Cs2SnI6 (Fm-3m), on the r2SCAN+rVV10 structure by r2SCANh → computed Eg^dir 0.80 eV
wurtz-stannite AgCd2GaS4, based on the r2SCAN crystal structure by G₀W₀@HSE06 → computed Eg^dir 2.68 eV; vs experimental value: band gap = 2.28 eV (single crystal, 297 K, optical absorption edge)
half-Heusler HoNiSb, based on the r2SCAN crystal structure by HISS (remark: 4f levels left out) → computed Eg^dir 1.64 eV
rock-salt AgBr (Fm-3m, #225) by AM05 → computed Eg^dir 2.59 eV; vs experimental value: AgBr (phase not stated): smallest direct gap = 4.44 eV (4.2 K, exciton peak plus binding energy, optical absorption)
perovskite LaRhO3 by AM05 → computed Eg^dir 0.55 eV; vs experimental value: band gap = 1.6 eV (perovskite, approximate value)
orthorhombic Nd2Te3 (Pnma, #62) by PBE0 (remark: 4f levels left out) → computed Eg^dir 1.00 eV; vs experimental value: Nd2Te3 (Th3P4 type, I-43d): band gap = 0.6 eV
B1 RbF by HSE06 → computed Eg^dir 7.61 eV; vs experimental value: band gap = 10.35 eV (NaCl structure)
monoclinic Rb3Ta2AsS11 (Cc, #9) by HSE06 → computed Eg^dir 2.91 eV; vs experimental value: optical gap = 2.21 eV (powder, electronic absorption spectroscopy)
triclinic Na2Be4(B2O5)(BO3)2 (P1, #1), based on the r2SCAN crystal structure by HSE06 with spin-orbit coupling → computed Eg^dir 6.86 eV
monoclinic Na2CdSnS4 (C2, #5), at the r2SCAN+rVV10 geometry by QSGW → computed Eg^dir 4.26 eV
sulvanite Cu3NbS4 (P-43m, #215) by HSEsol → computed Eg^dir 3.17 eV
monoclinic K3Ta2AsS11 (Cc, #9) by SCAN → computed Eg^dir 2.20 eV; vs experimental value: optical gap = 2.21 eV (powder, electronic absorption spectroscopy)
Li2ZrF6 (P-31m) by r2SCAN0 → computed Eg^dir 10.54 eV
Cd4As2I3 (Pa-3), on the r2SCAN+rVV10 structure by G₀W₀@HSE06 → computed Eg^dir 2.52 eV
orthorhombic K3Cu3Th2S7 (Cmcm, #63), based on the r2SCAN crystal structure by r2SCANh → computed Eg^dir 2.25 eV; vs experimental value: optical gap = 2.49 eV (at an unstated temperature, by optical spectroscopy)
α-Bi2Te3, at the r2SCAN+rVV10 geometry by DD-RSH-CAM → computed Eg^dir 0.71 eV; vs experimental value: smallest direct gap = 0.18 eV
omeiite (OsAs2) (Pnnm, #58) by PBE0 → computed Eg^dir 2.30 eV
chalcopyrite CuGaTe2 (I-42d) by r2SCAN+D3 → computed Eg^dir 0.81 eV; vs experimental value: band gap = 1.23 eV (chalcopyrite)
Ba5Nb4O15 (P-3m1) by PBE+D3 → computed Eg^dir 2.81 eV; vs experimental value: smallest direct gap = 3.9 eV (powder, diffuse reflectance)
γ-CsPbI3 (Pnma), on the r2SCAN+rVV10 structure by G₀W₀@PBE → computed Eg^dir 2.83 eV
CuP2 (P21/c) by B3LYP → computed Eg^dir 2.08 eV
tetragonal Sr3Cu2Sc2O5S2 (I4/mmm, #139), based on the r2SCAN crystal structure by r2SCANh → computed Eg^dir 3.02 eV; vs experimental value: band gap = 3.14 eV (undoped)
rhombohedral Na2Ta4O11 (R-3c, #167) by r2SCANh → computed Eg^dir 4.99 eV; vs experimental value: smallest direct gap = 4.5 eV (powder, UV-vis diffuse reflectance)
MoSi2-type OsAl2 by vdW-DF-cx → computed Eg^dir 1.22 eV